Computed values

We ran r2SCAN on ordered VMn2Ge0.5Si0.5 (P4/mmm) (remark: without LO-TO splitting) and found that its top optical phonon is 379 cm⁻¹.
When CrMg2AuN (P4/mmm) is calculated with LDA (remark: not the ground state), the net moment is 0.47 μB per atom.
We ran PBEsol on Cs2AgBiBr6 (Fm-3m) and found that its hole mass (harmonic mean over directions) is 0.347 m_e.
We ran r2SCAN on BaAuSn3 (I4mm) ((001) in-plane biaxial strain of -1%) and found that its volume is 28.3 Å³ per atom. Measurements on unstrained BaAuSn3 (I4mm) find a volume of 27.75 Å³/atom (293 K, diffraction).
We ran r2SCAN on Ti3SbO2 (P-3m1) (external pressure of 3 GPa) and found that its volume is 12.6 Å³ per atom.
We ran mBEEF on HfPd3Si5 (Imm2) and found that its density of states within about 0.2 eV of the Fermi level is 0.305 states/eV per atom.
We ran LDA+U on C14H20CuF12N2O2 (P2/c) (at 1.5 GPa) and found that its largest spin moment on one atom is 0.565 μB.
When AgCdGaTe3 (Cm) (Cm ordering, 57% unlike pairs) is calculated with r2SCAN (remark: doubtful: the gap is so narrow that the bands may be inverted), the mean electron mass is 0.06 electron masses.
When PdCu2Ag (P4/mmm) is calculated with OFR2, the density of states within about 0.2 eV of the Fermi level is 0.285 states/eV per atom and the mean Fermi velocity is 8.298 10⁵ m/s.
We ran MACE-MPA-0 (machine-learned potential) on RbTlLi2Cd2Te4 (C222) (remark: without LO-TO splitting) and found that its top optical phonon is 282 cm⁻¹.
When NaLa2TaO6 (P21/c) (-0.5% biaxial strain in the (001) plane) is calculated with HSE06, the calculated band gap is 5.74 eV.
We ran DD-r2SCANH on SrZnOTe (P63mc) and found that its calculated band gap is 3.43 eV.
We ran rev-vdW-DF2 on B2PN (P-6m2) (Pmm2 order with 0% unlike pairs) and found that its calculated band gap is 0.45 eV.
We ran r2SCAN on LiCr2IO6 (R3) and found that its calculated band gap is 2.08 eV.
When chalcopyrite CuAlSe2 (+1% strain applied along the [001] axis) is calculated with r2SCAN, the mean electron mass is 0.15 electron masses.
We ran LDA+U on Sn2NiF6 (P-3) (FM spin arrangement) and found that its largest spin moment on one atom is 1.791 μB.
When SrCd2Pt (Cmcm) is calculated with LDA (remark: doubtful: it includes the strain energy of another functional's geometry), the energy of formation is -0.53 eV per atom.
We ran r2SCAN on ZrNb6Au (Amm2) and found that its volume is 18.4 Å³ per atom.
We ran SevenNet-l3i5 (machine-learned potential) on Hf2MnCdC (P4/mmm) and found that its elastic constant C44 is 42.81 GPa, its highest zone-centre vibration of the computed cell is 891.6 cm⁻¹, its Poisson's ratio (Hill average) is 0.332, its longitudinal speed of sound in a polycrystal is 4.158 km/s, its transverse speed of sound in a polycrystal is 2.087 km/s and its elastic Debye temperature is 275.5 K.
We ran MACE-MPA-0 (machine-learned potential) on Ga2Se2Te (I41md) ((100) in-plane biaxial strain of +1%) and found that its volume is 30.5 Å³ per atom. In experiments on unstrained Ga2Se2Te (I41md), the volume is 28.26 Å³/atom (diffraction).
When HoKSe2 (R-3m) is calculated with r2SCAN, the volume is 28.8 Å³ per atom.
When HfTa2SiC4 (P3m1) is calculated with HSE06, the volume is 13.5 Å³ per atom.
We ran PET-MAD-S 1.6+D3(BJ) (machine-learned potential) on Cu8SF6 (R-3) (remark: doubtful: it relaxed to a cell whose proportions differ from the given one's by over 8%) and found that its elastic constant C44 is 15.81 GPa, its Poisson's ratio (Hill average) is 0.407, its longitudinal speed of sound in a polycrystal is 3.376 km/s, its transverse speed of sound in a polycrystal is 1.337 km/s and its elastic Debye temperature is 197.4 K.
We ran PBEsol+DMFT on CoAg (R-3m) (external pressure of 2 GPa) and found that its calculated band gap is 0.00 eV.